MgCdZn2O4 (space group Amm2) / r2SCAN+rVV10 / calculated lowest direct bandgap 1.095 eV
(110)-oriented zinc-blende cadmium(II) oxide surface, 9.0 Å thick film / HSE06+D3(BJ) / calculated lowest direct bandgap 1.603 eV [experimental value: CdO (Fm-3m): smallest direct gap = 2.26 eV (polycrystal, optical, degenerate n-type, annealed at 900 C, Burstein-shifted, photocurrent spectroscopy)]
(010)-oriented brookite titania surface, 13.9 Å thick film / HSEsol / calculated lowest direct bandgap 3.659 eV [experimental value: bulk TiO2 (brookite, Pbca): band gap = 3.0 eV]
brannerite-type cadmium metavanadate / PBEsol / calculated lowest direct bandgap 2.212 eV
trigonal SiH (space group P-3m1, No. 164) / PBEsol+D3 / calculated lowest direct bandgap 2.179 eV
(110)-oriented tetragonal RbNaClI surface (space group P4mm, No. 99), 9.7 Å thick film / PBEsol / calculated lowest direct bandgap 3.943 eV
4H-tin(IV) sulfide, 2D slab, number of layers: 1 / HSE06+D3(BJ) / calculated lowest direct bandgap 2.698 eV [experimental value: bulk SnS2 (P-3m1): smallest direct gap = 2.88 eV (optical measurement)]
monoclinic GeSb2SeTe3 (space group Cm, No. 8), 2D slab, number of layers: 1 / LDA / calculated lowest direct bandgap 0.437 eV
(010)-oriented orthorhombic Cd2ZnSeTe2 surface (space group Imm2, No. 44), 8.7 Å thick film / PBEsol / calculated lowest direct bandgap 1.178 eV
HfSnO4 (space group Cmmm), (100) surface, 13.4 Å film / rSCAN / calculated lowest direct bandgap 2.056 eV
vacancy-ordered double perovskite cesium hexachlorostannate(IV) (space group Fm-3m, No. 225) / LDA / calculated lowest direct bandgap 1.962 eV [experimental value: optical gap = 4.66 eV (diffuse reflectance)]
SiPb (space group P63mc), (11-20) surface, 4.4 Å film / LDA / calculated lowest direct bandgap 0.418 eV